DFT results

1. barium triselenide (BaSe₃) (P-42₁m, tetragonal): HISS volume 28.6 Å³ per atom [lab value: volume 28.15 Å³/atom (diffraction)]
2. La₃Si₂N₃O₄ (I-4m2, tetragonal): MACE-MPA-0 (machine-learned potential) volume 12.0 Å³ per atom